DFT results

- Sc3InN4 (Pm-3m, No. 221): DFT (PBE) (remark: doubtful) εs 70.6
- vacancy-ordered double perovskite Cs2SnCl6, +2.4% uniaxial strain along [001]: DFT (PBEsol) εs 6.2
- anti-CdCl2-type Cs2O (R-3m): DFT (PBEsol) (remark: doubtful) εs 11.7
- WMoS2Se2 (P-6m2, No. 187), -1% biaxial strain in the (0001) plane: PBE+D3(BJ) (remark: doubtful) εs 13.5
- In2GaAlN4 (Cm, No. 8): r2SCAN meta-GGA (remark: doubtful) εs 11.0
- La2Si2O7 (P21/m, No. 11), +0.5% biaxial strain in the (001) plane: DFT (PBEsol) εs 11.3
- cristobalite-type BPO4 (I-4, No. 82), -3% biaxial strain in the (001) plane, other dimensions held: DFT (PBE) εs 5.0
- elpasolite Cs2LiLaCl6 (Fm-3m), +1.5% shear strain between [001] and [110]: DFT (PBEsol) εs 11.4
- Ba3SeTe2 (P-6m2): DFT (PBEsol) εs 13.1
- 2H-WSe2, -0.5% biaxial strain in the (0001) plane: PBE+D3(BJ) εs 13.3; vs observed: unstrained WSe2 (P63/mmc): static permittivity = 9 (along c)
- GaP: DFT (PBEsol) εs 12.7; vs observed: static permittivity = 11.1 (cubic)
- HfZrO4 (I41/a): DFT (PBEsol) εs 55.3; vs observed: Hf0.5Zr0.5O2 (alloy, Pca21): static permittivity = 36 (10 nm film, 1 kHz, zero bias, oxygen-rich (10 s ozone dose), ferroelectric, small-signal capacitance)
- InGa4AlP6 (R3), -1% biaxial strain in the (0001) plane: DFT (PBEsol) εs 12.2
- GeSiN2O (P21, No. 4), +1.5% biaxial strain in the (010) plane, other dimensions held: DFT (PBEsol) εs 6.9
- alpha-B (R-3m), +3% uniaxial strain along [1-100]: DFT (PBEsol) εs 9.7; vs observed: unstrained B (β-B, R-3m): static permittivity = 13 (at 0.5 MHz)
- GaSbO4 (P3121, No. 152): DFT (PBE) εs 7.0
- zinc-blende AlP (F-43m, No. 216), +1.5% biaxial strain in the (001) plane: RPBE εs 10.5; vs observed: unstrained AlP (zincblende, F-43m): static permittivity = 9.8
- YF3 (Pm-3m, No. 221), started as Pm-3m: DFT (PBEsol) εs 6.3; vs observed: YF3 (Pnma): static permittivity = 8.573 (along a, 295 K, polarized infrared reflectance)
- ZrGeO4 (I-4m2, No. 119): DFT (PBE) εs 14.5
- half-Heusler TiCoSb (F-43m), +2.4% uniaxial strain along [110], other dimensions held: r2SCAN meta-GGA εs 30.4
- Al3PAs2 (I-4m2, No. 119): r2SCAN meta-GGA εs 10.0
- Ca6PBiCl6 (P4/mmm, No. 123): DFT (PBE) εs 15.4
- GaAl2N3 (Cmc21), -1.6% biaxial strain in the (001) plane: DFT (PBEsol) εs 8.9
- anatase TiO2 (I41/amd, No. 141), -2% biaxial strain in the (001) plane: PBEsol+D3(BJ) εs 35.8; vs observed: unstrained TiO2 (anatase, I41/amd): static permittivity = 31 (298 K, at 1 MHz)